{"compound": "Sc2In2Al3N7", "space_group": "Cm", "method": "PW91", "harmonic mean of the directional hole effective masses [m0]": 0.527}
{"compound": "WSe3 (tungsten triselenide)", "space_group": "P4/ncc", "system": "(001) plane strained biaxially by -0.5%", "method": "r2SCAN+rVV10", "electron band mass [m0]": 0.34}
{"compound": "cubic diamond (carbon)", "system": "-1% [001] uniaxial strain", "method": "DFT-LDA", "volume [Å³ per atom]": 5.5, "lab value": "unstrained C (Fd-3m): volume 5.67 Å³/atom (293 K, diffraction)"}
{"compound": "B2 CdLa", "method": "PET-OMat-S (machine-learned potential)", "vL (polycrystal) [km/s]": 2.839, "transverse wave speed cT in a polycrystalline solid [km/s]": 1.207, "Debye temperature derived from elastic moduli [K]": 130.0}